{"compound": "CdZn3Mg2Se4Te2", "space_group": "P1, triclinic", "method": "DFT (PBEsol)", "static εr": 10}
{"compound": "ScAg2F5", "space_group": "Immm, orthorhombic", "method": "r2SCAN meta-GGA", "static εr": 9}
{"compound": "γ-Ge3N4", "space_group": "Fd-3m, cubic", "system": "+1.5% strain applied along the [111] axis", "method": "DFT (PBEsol)", "static εr": 16, "expt.": "Ge3N4 (phase not stated): static permittivity = 6.5 (film)"}
{"compound": "CdAg2I4", "space_group": "I-42m, tetragonal", "system": "-1.2% equibiaxial strain in (100)", "method": "r2SCAN meta-GGA", "static εr": 6}
{"compound": "MoCs2O2S2", "space_group": "C2/c, monoclinic", "system": "-3.6% equibiaxial strain in (001)", "method": "DFT (PBEsol)", "static εr": 6}
{"compound": "BaCa3S4", "space_group": "Cmmm", "system": "+1.5% shear strain between [001] and [100]", "method": "r2SCAN meta-GGA", "static εr": 13}
{"compound": "Ta2BiInO8", "space_group": "P-1, triclinic", "method": "r2SCAN meta-GGA", "static εr": 39}
{"compound": "AlInBeTe2Se2", "space_group": "C2, monoclinic", "method": "r2SCAN meta-GGA", "remark": "doubtful", "static εr": 10}
{"compound": "GeO2", "space_group": "I-42d, tetragonal", "method": "r2SCAN meta-GGA", "static εr": 5, "expt.": "GeO2 (P42/mnm): static permittivity = 14.5 (single crystal, in the basal plane, infrared reflectance)"}
{"compound": "SnCdK2S4", "space_group": "I-42m, tetragonal", "system": "at 4.5 GPa", "method": "DFT (PBEsol)", "static εr": 9}
{"compound": "Cd3ZnSe4", "space_group": "R3m", "method": "r2SCAN meta-GGA", "remark": "doubtful", "static εr": 10}
{"compound": "rhombohedral Al4C3", "space_group": "R-3m, rhombohedral", "system": "+1.12% shear, axes [1-100] and [0001]", "method": "r2SCAN meta-GGA", "static εr": 16}
{"compound": "PtRuTiHfSb2", "space_group": "Cc, monoclinic", "system": "+1.6% strain applied along the [010] axis", "method": "DFT (PBEsol)", "remark": "doubtful", "static εr": 27}
{"compound": "SnCaLi2Te2Se2", "space_group": "Fmm2, orthorhombic", "method": "DFT (PBEsol)", "remark": "doubtful", "static εr": 18}
{"compound": "Al2GaAs2Sb", "space_group": "Pm, monoclinic", "method": "DFT (PBEsol)", "remark": "doubtful", "static εr": 14}
{"compound": "TaRbF6", "space_group": "Fm-3m, cubic", "system": "+3% strain along the [111] axis, no transverse cell relaxation", "method": "r2SCAN meta-GGA", "static εr": 4}